r²SCAN+U gives orthorhombic Co2(TeO3)F2 [Pnma] a calculated energy band gap of 3.5 eV.

r²SCAN+rVV10 predicts that tetragonal KSn2Cl5 [I4/mcm] has a calculated energy band gap of 3.2 eV.

r2SCAN meta-GGA gives AgInS2 [R-3m] a calculated energy band gap of 0.4 eV. Experimentally, AgInS2 (phase not stated) has a band gap of 1.87 eV (approximate).

r²SCAN+U predicts that tetragonal Sr2CrWO6 [I4/mmm] has a calculated energy band gap of 0.8 eV.

r2SCAN meta-GGA gives orthorhombic Dy3GaS6 [Cmc21] (remark: 4f levels left out) a calculated energy band gap of 2.5 eV. As measured, it has a band gap of 2.8 eV (powder, optical absorption edge).

r2SCAN meta-GGA predicts that orthorhombic HfZr2N4 [Cmcm] has a calculated energy band gap of 0.3 eV.

r2SCAN meta-GGA predicts that monoclinic LiCaGaN2 [P21/c] has a calculated energy band gap of 2.8 eV.

r²SCAN+rVV10 gives tetragonal Cs2CeI2Br4 [I4/mmm] a calculated energy band gap of 1.1 eV.

r2SCAN meta-GGA gives rhombohedral Ta3C2 [R-3m] a calculated energy band gap of 0.0 eV.

r2SCAN meta-GGA gives rhombohedral ZnO [R3m] a calculated energy band gap of 1.2 eV. Experimentally, ZnO (P63mc) has a band gap of 3.4 eV.

r²SCAN+U gives rhombohedral V3O3(PO4) [R3m] a calculated energy band gap of 1.3 eV.

r²SCAN+rVV10 gives trigonal PtP2O6F2 [P-3] a calculated energy band gap of 3.0 eV.

r2SCAN meta-GGA predicts that Dy2TiO5 [Pnma] (remark: 4f levels left out) has a calculated energy band gap of 3.9 eV.

r2SCAN meta-GGA gives orthorhombic Mg2WO5 [Cmcm] a calculated energy band gap of 2.9 eV.

r²SCAN+U predicts that Ba2WF8 [C2/m] has a calculated energy band gap of 2.2 eV.

r²SCAN+rVV10 predicts that orthorhombic CaAu2SiTe4 [I222] has a calculated energy band gap of 0.7 eV.

r2SCAN meta-GGA predicts that Np(P2S6)2 [I41/a] has a calculated energy band gap of 1.2 eV.

r2SCAN meta-GGA predicts that monoclinic Lu2ZnO4 [C2/m] has a calculated energy band gap of 3.2 eV.

r²SCAN+rVV10 gives triclinic GaS2 [P-1] a calculated energy band gap of 1.4 eV.

r2SCAN meta-GGA predicts that rhombohedral AgAsSe2 [R-3m] has a calculated energy band gap of 0.1 eV. In the lab, AgAsSe2 (rocksalt (B1), Fm-3m) shows a band gap of 0.9 eV.

r2SCAN meta-GGA predicts that Mg3MoO6 [R3] has a calculated energy band gap of 2.8 eV.

r2SCAN meta-GGA gives ScZrN2 [R-3m] a calculated energy band gap of 0.0 eV.

r²SCAN+rVV10 predicts that orthorhombic TlCl [Cmcm] has a calculated energy band gap of 2.6 eV. In experiments on TlCl (Pm-3m), the band gap is 3.2 eV (single crystal, luminescence excitation spectra).

r2SCAN meta-GGA predicts that LiBa2ReN4 [P21/m] has a calculated energy band gap of 2.2 eV.